DFT results

Crystal  Symmetry  Case  Method  Result  measured
CdIn2SiO6  R3  -  DFT (r2SCAN)  unit cell dimension a 5.412 Å; unit-cell parameter c 26.47 Å; density 6.917 g/cm^3; ⟨dNN⟩ 1.911 Å; d_min(In–first shell) 2.084 Å; maximum first-shell bond length around indium 2.337 Å  -
YBiO4  I41/amd  (001)-plane biaxial strain: -1.6%  DFT (r2SCAN)  unit cell dimension a 7.195 Å; unit-cell parameter c 7.070 Å; density 6.567 g/cm^3; ⟨dNN⟩ 2.036 Å; d_min(O–first shell) 1.992 Å; maximum first-shell bond length around oxygen 1.992 Å  -
MoSe2  P-6m2  at 1 GPa  HSE06+D3  unit cell dimension a 3.250 Å; unit-cell parameter c 6.992 Å; density 6.592 g/cm^3; ⟨dNN⟩ 2.502 Å; d_min(Se–first shell) 2.502 Å; maximum first-shell bond length around selenium 2.502 Å  MoSe2 (P63/mmc) at ambient pressure: density = 6.9 g/cm³
C8H6N2O2S4  P-1  at 4 gigapascals  HSE06+D3  unit cell dimension a 4.483 Å; unit-cell parameter c 9.677 Å; density 2.094 g/cm^3; ⟨dNN⟩ 1.289 Å; d_min(S–first shell) 1.625 Å; maximum first-shell bond length around sulfur 1.735 Å  C8H6N2O2S4 (P-1): a = 4.733, b = 5.627, c = 10.879 Å (single crystal, 298 K, single-crystal X-ray diffraction, on the paper's own axes)